Computed values

As measured, NbSi2 (P6422) has a = 4.79, c = 6.583 Å (hexagonal, powder, X-ray diffraction) and a density of 5.7 g/cm³ (X-ray). At the PBEsol level, C40 NbSi2 (P6_422) shows an a-axis lattice constant of 4.769 Å, a lattice parameter c of 6.568 Å, a crystallographic density Dx of 5.741 g cm⁻³, a ⟨dNN⟩ of 2.571 Å and a shortest interatomic distance d_min of 2.555 Å.
According to LDA, a neutral vacant Al site in AlInO3 (P6_3/mmc) (30-atom host supercell) has a total magnetic moment per cell of 3 μ_B and a max. atomic spin moment ms of 0.499 μ_B.
At the HSE06 level, a 2D slab of Sc2Se2Te (R-3m) (layer count 2) shows an ionization potential of 6.25 eV.
In experiments on MgCaSi (Pnma), the volume is 22.68 Å³/atom (100 K, diffraction). According to PBEsol, MgCaSi (F-43m) has a cell volume per atom of 24.9 Å³/atom.
According to WC, Sb incorporated on the Te sublattice in ordered GeTe0.25Se0.75 (R3m) (1 of 4 replaced) (remark: doubtful: it includes the strain energy of another functional's geometry) has a substitution energy of 0.72 eV.
At the revPBE level, a (110) slab of BC8 Ge (9.8 Å film with H-terminated surfaces) shows a work function of 4.26 eV.
At the PBEsol level, a neutral Fe-on-Co antisite in FeCo (P2_1/m) (32-atom simulation cell, Fe-rich chemical potentials) shows an energy of formation of -0.09 eV.
At the r2SCAN+rVV10 level, a (110) slab of RuNi (P4/mmm) (d_slab = 7.2 Å) shows a computed electronic band gap of 0.00 eV.
According to r²SCAN, the (110) surface of PtSn4 (Ccce) (5.6 Å film) (remark: doubtful: it includes the strain energy of another functional's geometry) has an E_surf of 0.53 J m⁻².
At the r²SCAN level, a (110) slab of zinc-blende GaN (F-43m) (d_slab = 14.6 Å) shows an E_surf of 2.02 J m⁻².
According to r2SCAN+D3(BJ), Cd incorporated on the Al sublattice (site 3 of 4) in ordered AlSe0.75S0.25 (P3m1) (1 of 16 replaced) has an a-axis lattice constant of 3.729 Å, a lattice parameter c of 16.12 Å, a doped-site bond distance d_avg, averaged over the 4 nearest neighbours of 2.611 Å and a per-atom volume change ΔV/V0 of 0.360 %.
At the PET-MAD-S 1.6 (machine-learned potential) level, InYCl2 (R3m) (remark: doubtful: it includes the strain energy of another functional's geometry) shows a ΔHf of -1.35 eV atom⁻¹.
According to PBEsol, a neutral vacant Pt site (site 1 of 2) in Pt6RhIr (P-6m2) (24-atom host supercell) has an electronic density of states near the Fermi level (within about 0.4 eV) of 1.576 states/eV per atom.
According to PBEsol, a neutral vacant O site (next to 2 Li and 4 Mg) in MnMg6LiO8 (P4/mmm) (32-atom host supercell) has an electronic density of states near the Fermi level (within about 0.4 eV) of 0.103 states/eV per atom, a spin polarization around the Fermi energy of 36.31 %, a total magnetic moment per cell of 8.019 μ_B and a max. atomic spin moment ms of 3.594 μ_B.
According to PBEsol, a (11-20) slab of GaCuS2 (P3m1) (d_slab = 7.5 Å) has an ionization potential of 5.24 eV.
At the PBE0@PBE level, a neutral Te-on-Se antisite in Zn2Cd2SeTe3 (Pmm2) (32-atom host supercell) shows a computed largest energy gap near the Fermi level of 2.073 eV and a computed occupied-unoccupied gap of 2.073 eV.
According to PET-MAD-S 1.6 (machine-learned potential), a neutral vacant Ag site (site 2 of 2) in Ag3O4 (P2_1/c) (28-atom simulation cell, Ag-rich chemical potentials) has an energy of formation of 2.99 eV.
According to PBEsol, a (100) slab of VO2(R) (d_slab = 4.5 Å) has an E_surf of 0.82 J m⁻².
At the PBE+D3 level, P incorporated on the As sublattice in CuPt-ordered GaAs0.5Sb0.5 (R3m) (1 of 7 replaced) shows an electronic density of states near the Fermi level (within about 0.4 eV) of 0.040 states/eV per atom.
In experiments on GeSe (Pnma), the electron affinity is 4.27 eV (ionisation energy less the band gap). At the HSE06@PBE level, a sheet of alpha-GeSe (Pnma) (2 layers) shows a conduction band minimum below the vacuum level of 3.32 eV.
According to rSCAN, the (110) surface of chalcopyrite ZnSnAs2 (I-42d) (8.3 Å film) has an ionization potential of 5.14 eV.
According to HSE06@PBE, a (11-20) slab of In3P2As (P3m1) (d_slab = 8.5 Å) has an ionization potential of 5.50 eV.
According to PET-MAD-S 1.6 (machine-learned potential), a (100) slab of InSc2YN4 (I4/mmm) (d_slab = 9.3 Å) has an E_surf of 1.11 J m⁻².
At the PBE level, a (100) slab of Co2Si-type Ni2Ge (d_slab = 10.3 Å) shows a work function of 4.62 eV.
According to WC, a neutral O vacancy (site 5 of 5) in TaNbO5 (Pm) (28-atom cell) (remark: doubtful: the moment doesn't fit the electron count, so bands are partly filled on this k-mesh) has a total magnetic moment per cell of 0.989 μ_B and a max. atomic spin moment ms of 0.428 μ_B.
When bulk ZrO2 (tetragonal, P42/nmc) is measured, the band gap is 5.8 eV. At the PBE level, the (100) surface of ZrO2 (P42/nmc) (3.6 Å film) shows a computed electronic band gap of 3.40 eV.
At the PBE level, O substituting for N (site 1 of 4) in alpha-Si3N4 (P31c) (1 in 16) shows a substitution energy of 0.93 eV.
According to WC, the (11-20) surface of CsK3Cl4 (R-3m) (11.6 Å film) has a conduction band minimum below the vacuum level of 0.79 eV.
At the r²SCAN level, a (001) slab of Ni2Fe (P2/m) (d_slab = 12.1 Å) shows an electronic density of states near the Fermi level (within about 0.2 eV) of 0.827 states/eV per atom, a spin polarization around the Fermi energy of -65.62 % and a max. atomic spin moment ms of 3.122 μ_B.
In the lab, FeS (troilite, P-62c) shows a density of 4.7 g/cm³ (specific gravity of mineral). According to PBE, FeS (Pnma) has an a-axis lattice constant of 5.197 Å, a lattice constant b of 3.332 Å, a lattice parameter c of 5.578 Å, a crystallographic density Dx of 6.045 g cm⁻³, a ⟨dNN⟩ of 2.234 Å and a shortest interatomic distance d_min of 2.234 Å.
At the PBEsol level, RuMo (P-6m2) shows an electronic density of states near the Fermi level (within about 0.2 eV) of 0.896 states/eV per atom and an average Fermi velocity of 5.085 10⁵ m/s.
According to PBE, a neutral vacant Cr site in AlCrMo (I4mm) (27-atom host supercell) (remark: doubtful) has an average outward displacement of the defect's nearest neighbors of -0.023 Å and a maximum host-atom displacement of 0.121 Å.